DFT results

| crystal | symmetry | system | expt. | method | remark | calculated band gap Eg [eV] |
|---|---|---|---|---|---|---|
| trigonal HgZn2Se2Te | P3m1 | - | - | hybrid DFT (HSE06) | - | 0.86 |
| orthorhombic LaCrS3 (lanthanum chromium sulfide) | Pnma | (001) face, film thickness 6.5 Å | - | HISS | - | 2.20 |
| orthorhombic Mn3P (manganese phosphide) | Cmcm | (001) face, film thickness 8.6 Å | bulk Mn3P (I-4): band gap = 0 eV (a metal, no gap) | DFT-PBEsol | not the ground state; doubtful | 0.00 |
| monoclinic ordered Ta0.6Nb0.4W | P2/m | (110) face, film thickness 9.5 Å | - | optPBE-vdW | - | 0.00 |
| tetragonal intermetallic CaZrIr2 | P4/mmm | (110) face, film thickness 9.1 Å | - | hybrid DFT (HSE06) | - | 0.00 |
| scheelite-type CsTcO4 | - | (001) face, film thickness 13.9 Å | - | hybrid DFT (HSE06) | - | 5.28 |
| orthorhombic Zr2TaNbGe2 (zirconium tantalum niobium germanide) | Immm | - | - | DFT (LDA) | - | 0.00 |
| cubic PdNiSb (palladium nickel antimonide) | F-43m | (110) face, film thickness 6.2 Å | - | DFT (r2SCAN) | - | 0.00 |
| tetragonal Sn3AsTe2 | I4/mmm | (110) face, film thickness 6.1 Å | - | hybrid DFT (HSE06) | - | 0.00 |
| tetragonal HfAsP | P4/nmm | (100) face, film thickness 10.7 Å | - | hybrid DFT (HSE06) | - | 0.00 |
| Sc2Au2Zn3 | - | (100) film, about 9 Å thick (on the ordered crystal's own axes) | - | optPBE-vdW | - | 0.00 |
| tetragonal SnO2 (tin oxide) | I41/amd | - | SnO2 (P42/mnm): band gap = 3.6 eV (bulk) | hybrid DFT (HSE06) | - | 3.63 |